CsTa3O6(SeO3)2 [P-3m1]
functional: r2SCANh
volume per atom: 16 Å^3/atom
experiment: volume 15.47 Å³/atom (293 K, diffraction)

SrCd2Sb2 [P-3m1]
functional: MS2
volume per atom: 30 Å^3/atom
experiment: volume 30.04 Å³/atom (diffraction)

ErPt3 [Pm-3m]
functional: optB88-vdW
volume per atom: 17 Å^3/atom
experiment: volume 16.63 Å³/atom (diffraction)

α-MnS [Fm-3m]
functional: rVV10
volume per atom: 17 Å^3/atom
experiment: volume 17.82 Å³/atom (diffraction)